DFT results

Measurements on AlTaO4 (Pbcn) find a volume of 10.06 Å³/atom (diffraction). At the DFT-r2SCAN level, aluminum tantalate (AlTaO4) in Pbcn shows a mean atomic volume of 10 Å³ per atom.

According to r²SCANh, Ba2ZnSb2 in Ibam has a calculated minimum vertical gap between the valence and conduction bands of 1.17 eV, a crystal density of 5.37 g/cm3 and a signed distance to the hull of all other phases (positive above) of -66 meV/atom.

According to DFT-HSE06, copper(II) phosphate (Cu3(PO4)2) in P2_1/c has a net magnetic moment μ of 0.0 μB/atom.

At the DFT-r2SCAN level, Ru2Cu4Si in I4/mmm shows a calculated energy band gap of 0.0 eV.

At the DFT-r2SCAN level, TiAg5Hg in P4mm shows a formation enthalpy of 0.0 eV per atom.

According to DFT-r2SCAN, a (312) slab of Mn2GaGe in I4/mmm has a vacuum work function of 4.3 eV.

According to DFT-r2SCAN, NaScTe2 in R-3m has a net magnetic moment μ of 0.0 μB/atom.

According to DFT-r2SCAN, PuCmFe4 in P-3m1 has a modulus of rigidity of 13 GPa and an E-modulus of 38 GPa.

At the r²SCAN+U level, Cu6InO8 in Fm-3m shows an energy by which the lowest altermagnetic ordering is favored over its best non-AM competitor of -15.0 meV per magnetic atom.

According to DFT-HSE06, YRuO4 in P2_1/c has a net magnetic moment μ of 0.0 μB/atom.

At the DFT-r2SCAN level, NbMn3Al8 in Pmmm shows a net magnetic moment μ of 0.0 μB/atom.

At the r²SCAN+rVV10 level, NaAuTe in P63/mmc shows a crystal density of 7.47 g/cm3, an E_coh of 3.05 eV per atom and an electronic density of states at the Fermi level N(EF) of 0.029 per eV per atom.